Formula & Space group & Case & experimental value & Theory & Remark & Calculated smallest direct gap [eV] \\
\hline
rh-In₂O₃ & - & -2% biaxial strain parallel to (0001) & unstrained In2O3 (bixbyite, Ia-3): band gap 2.9 eV (direct) & PBE+D3(BJ) & - & 1.047 \\
Al₂Sc₅N₇ & R3̄m & -2% uniaxial strain parallel to [0001] & - & DFT-PBE & - & 1.363 \\
MoNb₂S₄Se₂ & - & ultrathin sheet & - & DFT-PBE & - & 0.183 \\
ZrSi₅N₈ & Pm & +3% biaxial strain parallel to (010) & - & DFT (LDA) & - & 1.939 \\
KLaZr2O6 & Pmm2 & at 2 GPa & - & DFT-PBE & - & 3.486 \\
Ga₅In₂P₇ & R3m & +1.5% biaxial strain parallel to (0001) & - & DFT-PBE & - & 0.702 \\
PbNa₂O₂ & P2₁2₁2₁ & - & - & PBE+D3(BJ) & - & 2.391 \\
BaSb2O6 & P-31m & -1.2% biaxial strain in the (0001) plane & - & DFT-r2SCAN & - & 4.178 \\
ScGe₂SbTe₅ & P3m1 & +1.5% biaxial strain parallel to (0001) & - & HSEsol & - & 0.643 \\
ordered LuTa₀.₅Nb₀.₅O₄ & P2 & biaxially strained by +2.4% in the (010) plane, cell otherwise fixed & - & DFT-PBE & - & 3.737 \\
Ba2PbP2 & P-4m2 & - & - & DFT-HSE06 & - & 0.496 \\
Zn₂As₃I & C2/c & - & - & GLLB-SC & - & 1.801 \\
ordered In₀.₅Al₀.₅P₀.₅Sb₀.₅ & Pmm2 & +1.5% biaxial strain parallel to (010) & - & GLLB-SC & - & 0.896 \\
α-MnTe & P63/mmc & - & smallest direct gap 1.3 eV (NiAs type, approximate) & DFT-r2SCAN & - & 1.338 \\
GaAlO₃ & R32 & - & GaAlO3 (alloy, R-3c): band gap 6.45 eV (film, XPS energy-loss onset) & DFT (LDA) & - & 4.286 \\
Ta₂O₅ & I4/mmm & 2.5 GPa & Ta2O5 (Amm2) at ambient pressure: band gap 4.0 eV (powder, diffuse reflectance) & AM05 & - & 1.642 \\
ordered WSe₀.₇₅Te₁.₂₅ & P3m1 & - & - & HSE06@PBE & - & 1.335 \\
HgZnTe2 & P-4m2 & -4.5% uniaxial strain along [001], other dimensions held & - & HSE06@PBE & - & 0.974 \\
Ba2TiSnO6 & Pmm2 & - & - & DFT-HSE06 & - & 3.699 \\
GeSi₂N₄ & P2₁/m & +0.8% biaxial strain parallel to (001) & - & HSE06@PBE & - & 4.960 \\
Ga₃In₄BN₈ & Pm & - & - & DFT-r2SCAN & - & 0.659 \\
ordered Ge₀.₅Sn₀.₅O₂ & Cmmm & - & - & GW (G0W0 from PBE) & - & 2.235 \\
Pb2SSe & R-3m & - & PbS0.5Se0.5 (alloy, Fm-3m): band gap 0.33 eV (300 K) & DFT (LDA) & doubtful: the gap is so narrow that the bands may be crossed or inverted & 0.118 \\
ordered Ge₀.₅Sn₀.₅Se & Pma2 & - & - & rev-vdW-DF2 & - & 0.515 \\